Simulation summary

Compound, Symmetry, Case, Theory, Remark, Result, measured
TaTe3, "Cmcm, #63", -, r2SCAN+rVV10, -, V/N 27 Å^3/atom, -
RbZn4(BO3)3, "P2/c, #13", -, DFT-r2SCAN, -, bulk elastic modulus 62 GPa, -
TaMo2B2, "P4/mbm, #127", -, DFT-r2SCAN, -, elongation of the equilibrium morphology 1; ECS flatness 1.06; fraction of the Wulff shape covered by the predominant {hkl} family 41 %; average surface energy of the equilibrium crystal shape 2.84 J/m2; energy of formation for a particle 5 nanometres in size -0.234 eV per atom; sphericity of the Wulff shape 0.95, -
Ti3GeO8, "C222, #21", -, "derived from HSE06, and from the study of self-trapping (r2SCAN, with the carrier's self-interaction removed), with any spin-orbit correction", -, "calculated conduction band minimum relative to the small hole polaron level, with any spin-orbit correction to E_g 2.48 eV", -
V3PdCu, "P4/nmm, #129", -, DFT-r2SCAN, -, V/N 13 Å^3/atom, -
Cs3Hg4, "Immm, #71", -, r2SCAN+rVV10, -, heat of formation -0.2 eV per atom, -
La10MgTi7O30, "P3, #143", -, r2SCAN+rVV10, -, G 83 GPa; modulus of elasticity 213 GPa, -
A15 Mo3Si, -, (111) facet, r2SCAN+rVV10, -, surface energy γ 3.4 J/m2, -
Tl4Nb4O13, "Pmma, #51", element: Tl, "r2SCAN, with a core hole", -, average Tl 4f7/2 core-electron binding energy (CEBE) in the core-hole approach 116.89 eV; span of 4f7/2 XPS binding energies over all thallium sites 0.81 eV, -
Cs8CuAu8I16Br7, "P1, #1", -, r2SCAN+rVV10, -, bulk elastic modulus 15 GPa, -
IrF3, R-3c, "(10-10) surface, atoms: as cut", band alignment in G0W0 (on r2SCAN's bands), -, G₀W₀ ionisation potential (IP) 7.34 eV; G0W0 electron affinity 3.82 eV, -
Cu2GaAlTe4, "I-4, #82", -, DD-r2SCANH with spin-orbit coupling, -, "bandgap difference (lowest direct − fundamental, DD-r2SCANH) 0.14 eV", -
Ca3Al8RhO16, Cm, -, DFT-r2SCAN, -, V/N 10 Å^3/atom, -
BaCoO3, "C2/m, #12", -, DFT-r2SCAN, -, D_calc 6.43 g cm⁻³; signed distance to the hull of all other phases (positive above) 57 meV atom⁻¹; cohesion energy 5.05 eV per atom, "BaCoO3 (BaNiO3 type, P63/mmc): density = 6.1 g/cm³"
CsMo3S3, "P6_3/m, #176", (10-10) facet, DFT-r2SCAN, -, work function Φ 2.8 eV, -
BaZnIn3, "I4mm, #107", -, DFT-r2SCAN, -, D_calc 6.63 g cm⁻³; signed distance to the hull of all other phases (positive above) -3 meV atom⁻¹; cohesion energy 2.62 eV per atom; DOS at E_F 0.37 per eV per atom, -
Hf4AlC3, "P6_3/mmc, #194", -, DFT-r2SCAN, -, heat of formation -0.9 eV per atom, -
Pb3Te2Br2, "R-3m, #166", -, r2SCAN+rVV10, -, V/N 35 Å^3/atom, -
BaIr2Ga2, Fddd, -, DFT-r2SCAN, -, D_calc 10.17 g cm⁻³; signed distance to the hull of all other phases (positive above) -70 meV atom⁻¹; cohesion energy 5.04 eV per atom; DOS at E_F 0.05 per eV per atom, -
Cu13Ge2, "C2/m, #12", (51-2) facet, DFT-r2SCAN, -, surface energy γ 1.3 J/m2, -
Sc10In3Te3, "P-62m, #189", -, DFT-PBEsol, -, V/N 22 Å^3/atom, -
Hf3BN2, "P-3m1, #164", -, DFT-r2SCAN, -, heat of formation -1.5 eV per atom, -
PrFe2Ge2, "I4/mmm, #139", -, DFT-r2SCAN, 4f moments left out, "max. atomic moment 2.84 μB; μ_0M_s 0.71 T; magnitude of the spin polarisation of the Fermi-level density of states 36 %; lowest energy among non-FM spin configurations, referenced to FM 20 meV per magnetic atom", "saturation moment per atom = 0.6 μB (in a saturating field, along c, 2 K, SQUID magnetisation at 55 kOe)"
HfZr4N5, I4/m, (310) surface, DFT-r2SCAN, -, work function Φ 2.1 eV, -
Ca3Be2Si4, C2/m, -, DFT-r2SCAN, -, D_calc 2.39 g cm⁻³; signed distance to the hull of all other phases (positive above) -18 meV atom⁻¹; cohesion energy 4.09 eV per atom; DOS at E_F 0.26 per eV per atom, -
Co2AlO4, "Imma, #74", "neutral O vacancy (V(O)), at the O-rich extreme", r2SCAN+U, -, formation energy 4.8 eV, -
HfRe2, "P6_3/mmc, #194", (11-22) facet, DFT-r2SCAN, -, surface energy γ 3.2 J/m2, -
Dy2CdS4, Fd-3m, -, r2SCAN+rVV10, -, G 23 GPa; modulus of elasticity 64 GPa, -
SnICl, "Pnma, #62", -, r2SCAN+rVV10, -, D_calc 4.90 g cm⁻³; signed distance to the hull of all other phases (positive above) -17 meV atom⁻¹; cohesion energy 2.94 eV per atom, -
Cu3Ag, "P4/nmm, #129", -, DFT-r2SCAN, "metallic, and in good metals electrons carry most of the heat", "electronic thermal conductivity from the Wiedemann–Franz law at 300 K 290.00 W m⁻¹ K⁻¹; Debye sound velocity 2.19 km s⁻¹; maximum speed of sound in any direction 4.87 km s⁻¹; lowest elastic wave velocity along any direction 1.20 km s⁻¹; longitudinal acoustic impedance of the polycrystalline aggregate 42.1 MRayl; κ_min (Cahill, 300 K) 0.76 W m⁻¹ K⁻¹", -
Li2ZnSnS4, Pc, -, DFT-HSE06, -, heat of formation -1.0 eV per atom, -
Ni6CuAl, "P4/mmm, #123", -, DFT-r2SCAN, -, "max. atomic moment 0.63 μB; μ_0M_s 0.39 T; magnitude of the spin polarisation of the Fermi-level density of states 50 %; lowest energy among non-FM spin configurations, referenced to FM 38 meV per magnetic atom", -